hexagonal MgCu$_{6}$In [P$\bar{6}$m2] by DFT (PBEsol) => ρ(300 K) 5.9 μΩ cm
Sc5Al2N7 [R-3m], +1.5% biaxial strain in the (0001) plane by DFT (PBEsol) => lowest Γ-point phonon frequency excluding acoustic modes (imaginary reported as negative) 89.81 cm^-1, orientation-averaged phonon thermal conductivity at room temperature 15.45 W/(m·K), κ$_{L}$ perpendicular to c at room temperature 15.39 W/(m·K), κ$_{L}$ along the c axis at room temperature 15.57 W/(m·K), mean κ$_{lat}$ of the monoisotopic crystal at room temperature 15.45 W/(m·K)
RuPt2Zn [P4/mmm] by rMS-RPBEl => formation energy from the elements -0.09 eV per atom
tetragonal Mo$_{2}$RuIr$_{5}$Al$_{4}$ [I4/mmm], -1.6% uniaxial strain along [100] by r2SCAN meta-GGA => lowest Γ-point phonon frequency excluding acoustic modes (imaginary reported as negative) 99.63 cm^-1
orthorhombic ordered Sn$_{0.5}$Si$_{0.5}$O$_{2}$ [Cmmm], +2% biaxial strain in the (010) plane by WC => theoretical E$_{gap}$ 1.11 eV
VTaP2 [P-3m1] by RPA@r2SCAN => formation energy from the elements -0.87 eV per atom
tetragonal ordered InP$_{0.25}$As$_{0.5}$Sb$_{0.25}$ [I$\bar{4}$] by DFT (PBEsol) => formation energy from the elements -0.15 eV per atom
tetragonal Pt$_{4}$Si [I4/m] by HSE06 hybrid DFT => DOS within ~0.2 eV of E$_{F}$ 0.425 states/eV per atom, C11 321.4 GPa, C12 232.5 GPa, C13 124.4 GPa, C33 267.3 GPa, C44 6.37 GPa
monoclinic KTlPdCl$_{3}$Br [Pm] by PET-OMat-S (machine-learned potential) => bulk elastic modulus 12 GPa
tetragonal Y$_{2}$SiTe [P4/mmm] by HSEsol => theoretical E$_{gap}$ 0.00 eV
ScY2AlO6 [C2/m] by r2SCAN+D3(BJ)-ATM => formation energy from the elements -3.74 eV per atom
rhombohedral Cu$_{2}$MoBr$_{6}$ [R$\bar{3}$], +2.4% biaxial strain in the (0001) plane, other dimensions held by r2SCAN meta-GGA => DOS within ~0.2 eV of E$_{F}$ 0.619 states/eV per atom, near-E$_{F}$ spin polarization 98.94 %, largest single-site spin moment (m$_{max}$) 2.013 μB
cubic CaPb$_{3}$F$_{8}$ [Pm$\bar{3}$m] by r2SCAN meta-GGA => cell volume per atom 16.3 Å³ per atom
tetragonal KAg$_{2}$VO$_{4}$ [I$\bar{4}$2m] by r2SCAN meta-GGA => formation energy from the elements -1.64 eV per atom
orthorhombic BeHg$_{2}$ZnTe$_{4}$ [Pmm2] by evGW0@r2SCAN => theoretical E$_{gap}$ 1.24 eV
scheelite lanthanum niobate, +3% uniaxial strain along [001], other dimensions held by r2SCAN meta-GGA => theoretical E$_{gap}$ 4.66 eV [lab value: unstrained LaNbO4 (monoclinic fergusonite, C2/c): band gap 4.35 eV (powder, UV-vis diffuse reflectance)]
rhombohedral BaScSe$_{2}$ [R$\bar{3}$m] by SCAN => formation energy from the elements -1.99 eV per atom
monoclinic ordered Sc$_{0.5}$Ga$_{0.5}$N [C2/m] by rVV10 => theoretical E$_{gap}$ 1.22 eV
tetragonal CaMgAu$_{2}$Al [I$\bar{4}$m2] by HSEsol => theoretical E$_{gap}$ 0.00 eV
Ca2Cu2AsSb [P-6m2], +1.2% biaxial strain in the (10-10) plane by MACE-MPA-0 (machine-learned potential) => cell volume per atom 22.4 Å³ per atom
triclinic KCaI$_{2}$Br [P1] by r2SCAN meta-GGA => lattice parameter a 7.885 Å, b lattice parameter 8.004 Å, unit-cell parameter c 8.855 Å, ρ$_{calc}$ 3.241 g/cm³, average nearest-neighbor distance ⟨d$_{NN}$⟩ 3.071 Å, shortest Ca–X distance (X in the first shell) 2.913 Å
K2TeO3 [Cc] by r2SCAN meta-GGA => cell volume per atom 20.0 Å³ per atom [lab value: K2TeO3 (P-3): volume 20.11 Å³/atom (diffraction)]
trigonal In$_{2}$SiSTe$_{2}$ [P3m1] by r2SCAN meta-GGA => lowest Γ-point phonon frequency excluding acoustic modes (imaginary reported as negative) 37.93 cm^-1
ScZrCuZn [P4mm] by r2SCAN meta-GGA => net magnetization 0.29 μ_B/atom
In2GaBSb2P2 [Pmm2] by r2SCAN+SOC => formation energy from the elements 0.00 eV per atom
In2GaAl2N5 [I-4m2] by r2SCAN meta-GGA => formation energy from the elements -0.75 eV per atom
antiperovskite Mn4N [Pm-3m] by HSE06 hybrid DFT => cell volume per atom 13.6 Å³ per atom [lab value: volume 11.57 Å³/atom (diffraction)]
tetragonal lithium orthoniobate (Li$_{3}$NbO$_{4}$) [I4/mmm], at 9 GPa by DFT (PBEsol) (remark: without LO-TO splitting) => top zone-centre optical mode 707 cm^-1
monoclinic ordered Ba$_{2}$Si$_{0.5}$Ge$_{0.5}$S$_{2}$Se$_{2}$ [Pm], -1.5% uniaxial strain along [010] by r2SCAN+D3(BJ)-ATM => cell volume per atom 28.6 Å³ per atom
tetragonal MgScTi$_{2}$N [P4/mmm] by r2SCAN meta-GGA => ρ(300 K) 30.2 μΩ cm
YMnPb [P63/mmc] by DFT (PBEsol) => cell volume per atom 21.9 Å³ per atom
monoclinic ordered Zn$_{0.25}$Cd$_{0.5}$Hg$_{0.25}$Se [Cm] by DFT-LDA => Voigt–Reuss–Hill shear modulus 17.83 GPa, VRH Young's modulus 48.54 GPa, highest Gamma-point phonon wavenumber of the calculated cell 209.0 cm^-1, Poisson's ratio (Voigt–Reuss–Hill average) 0.361, v$_{L}$ (polycrystal) 3.581 km s⁻¹, polycrystalline shear wave velocity 1.668 km s⁻¹